Simulation summary

W3MoO12 (I4mm), -2% biaxial strain in the (110) plane by hybrid DFT (HSE06) → a-axis lattice constant 7.455 angstrom, c-axis length 7.828 angstrom, mass per unit volume 6.413 g/cm³, average nearest-neighbor distance 1.804 angstrom, shortest O–neighbor distance in the first coordination shell 1.704 angstrom, first-shell O bond distance (max.) 1.890 angstrom
ordered Zn0.6Cd0.2Hg0.2Se0.2Te0.8 (Pm), uniaxial strain ∥ [010]: +3% by DFT (r2SCAN) → a-axis lattice constant 7.510 angstrom, b 4.522 angstrom, c-axis length 17.98 angstrom, mass per unit volume 6.021 g/cm³, average nearest-neighbor distance 2.640 angstrom, shortest Hg–neighbor distance in the first coordination shell 2.792 angstrom
CaIrGaSn (Cmc2_1), pressure: 2 GPa by DFT (r2SCAN) → a-axis lattice constant 4.268 angstrom, b 10.47 angstrom, c-axis length 7.204 angstrom, mass per unit volume 8.680 g/cm³, average nearest-neighbor distance 2.707 angstrom, shortest Ga–neighbor distance in the first coordination shell 2.600 angstrom
NdIrP (I4_1md) by DFT (PBEsol) → a-axis lattice constant 4.013 angstrom, c-axis length 14.18 angstrom, mass per unit volume 10.69 g/cm³, average nearest-neighbor distance 2.574 angstrom [measured: a = 4.065, c = 14.221 Å (X-ray diffraction)]
Ti3VB4 (Cm), uniaxial strain ∥ [100]: +0.75% by DFT (r2SCAN) → a-axis lattice constant 6.480 angstrom, b 6.035 angstrom, c-axis length 4.484 angstrom, mass per unit volume 4.830 g/cm³, average nearest-neighbor distance 2.061 angstrom, shortest V–neighbor distance in the first coordination shell 2.313 angstrom
Hf4ZrTiN4O6 (Cm) by DFT (r2SCAN) → a-axis lattice constant 10.38 angstrom, b 3.985 angstrom, c-axis length 10.47 angstrom, mass per unit volume 7.709 g/cm³, average nearest-neighbor distance 2.052 angstrom, lattice angle β of the conventional cell 90.58 °
Hf2Nb3MoN6 (Amm2) by DFT (r2SCAN) → a-axis lattice constant 5.575 angstrom, b 3.003 angstrom, c-axis length 15.55 angstrom, mass per unit volume 10.40 g/cm³, average nearest-neighbor distance 2.193 angstrom
Ti3GeN2 (P6_3/mmc), -0.75% isotropic strain within the (11-20) plane by DFT (r2SCAN) → a-axis lattice constant 2.991 angstrom, c-axis length 17.75 angstrom, mass per unit volume 5.862 g/cm³, average nearest-neighbor distance 2.188 angstrom, shortest Ge–neighbor distance in the first coordination shell 2.680 angstrom, first-shell Ge bond distance (max.) 3.020 angstrom
hexalithium uranate (R-3m) by DFT (r2SCAN) → a-axis lattice constant 8.368 angstrom, c-axis length 7.353 angstrom, mass per unit volume 4.197 g/cm³, average nearest-neighbor distance 1.950 angstrom, shortest O–neighbor distance in the first coordination shell 1.938 angstrom, first-shell O bond distance (max.) 2.093 angstrom [measured: a = 8.338, c = 7.352 Å (diffraction)]
Ir3CuAl3 (R3m) by DFT (r2SCAN) → a-axis lattice constant 2.778 angstrom, c-axis length 44.31 angstrom, mass per unit volume 12.13 g/cm³, average nearest-neighbor distance 2.591 angstrom, shortest Al–neighbor distance in the first coordination shell 2.554 angstrom, first-shell Al bond distance (max.) 2.782 angstrom
ordered Sb2Se0.5Te2.5 (Imm2), pressure: 1.5 GPa by DFT (r2SCAN) → a-axis lattice constant 4.280 angstrom, b 6.200 angstrom, c-axis length 22.62 angstrom, mass per unit volume 6.661 g/cm³, average nearest-neighbor distance 3.009 angstrom, shortest Se–neighbor distance in the first coordination shell 2.915 angstrom
Ca2ZrSnS6 (P21/c), +1.6% biaxial strain in the (001) plane by DFT (r2SCAN) → a-axis lattice constant 6.690 angstrom, b 7.148 angstrom, c-axis length 11.60 angstrom, mass per unit volume 3.527 g/cm³, average nearest-neighbor distance 2.613 angstrom, shortest Zr–neighbor distance in the first coordination shell 2.562 angstrom
tin monoxide (I4/m) by r²SCAN+rVV10 → a-axis lattice constant 10.21 angstrom, c-axis length 3.259 angstrom, mass per unit volume 5.262 g/cm³, average nearest-neighbor distance 2.104 angstrom, shortest O–neighbor distance in the first coordination shell 2.104 angstrom, first-shell O bond distance (max.) 2.129 angstrom [measured: SnO (tetragonal, P4/nmm): density = 6.45 g/cm³ (298 K)]
Cu2CdSnSe4 (Pmm2) by DFT (r2SCAN) → a-axis lattice constant 4.165 angstrom, b 8.271 angstrom, c-axis length 5.740 angstrom, mass per unit volume 5.660 g/cm³, average nearest-neighbor distance 2.454 angstrom, shortest Se–neighbor distance in the first coordination shell 2.392 angstrom [measured: Cu2CdSnSe4 (tetragonal, I-42m): density = 5.75 g/cm³ (experimental density)]
33R-SiC (R3m), at 8 GPa by DFT (r2SCAN) → a-axis lattice constant 3.044 angstrom, c-axis length 82.15 angstrom, mass per unit volume 3.333 g/cm³, average nearest-neighbor distance 1.864 angstrom, shortest C–neighbor distance in the first coordination shell 1.863 angstrom, first-shell C bond distance (max.) 1.872 angstrom [measured: SiC (33R, R3m) at ambient pressure: a = 3.073, c = 82.96 Å; SiC (hexagonal, P63mc) at ambient pressure: density = 3.17 g/cm³ (single crystal)]
CrPd3 (I4/mmm), -0.8% isotropic strain within the (001) plane by DFT (PBEsol) → a-axis lattice constant 3.814 angstrom, c-axis length 15.41 angstrom, mass per unit volume 11.00 g/cm³, average nearest-neighbor distance 2.697 angstrom, shortest Pd–neighbor distance in the first coordination shell 2.697 angstrom, first-shell Pd bond distance (max.) 2.723 angstrom